crystal	symmetry	case	method	volume [Å³/atom]	experimental value
monoclinic Sn2ZrF8	C2/m	-	DFT (LDA)	15.8	-
CaVZnF6	P312	-	DFT-PBEsol	13.1	-
monoclinic AcLaTl2SeS3	Pm	-	DFT-PBEsol	29.7	-
orthorhombic CaZnMg2O4	Pmm2	-	PET-MAD-S 1.6+D3(BJ) (machine-learned potential)	10.4	-
tetragonal Au2CaSiTe4	I-42m	-	DFT (r2SCAN)	32.3	-
tetragonal MgGa2Te4	I-4	-	DFT (r2SCAN)	32.7	-
cubic Ir2CuAl	Fm-3m	-	r²SCAN+D3(BJ)	13.0	-
hexagonal hafnium diselenide (HfSe2)	P63mc	-	BEEF-vdW	27.8	-
tetragonal Sc2Ag3	I4/mmm	-	r²SCAN-L	19.4	-
trigonal CaZnSbH	P3m1	-	DFT-PBEsol	18.9	-
Al4SbPBi2	I-4	-	DFT-PBEsol	27.9	-
rhombohedral BAl3Sb4	R3m	at 1.5 GPa	DFT (LDA)	25.4	-
Cd2SnSiP4	I-42m	-	DFT (r2SCAN)	23.3	-
antiperovskite Ca3PbO	-	-	DFT (LDA)	21.4	volume 22.77 Å³/atom (diffraction)
IrPS	P213	-	MS0	14.9	-
KNa2H2F	Amm2	-	PET-MAD-S 1.6 (machine-learned potential)	16.0	-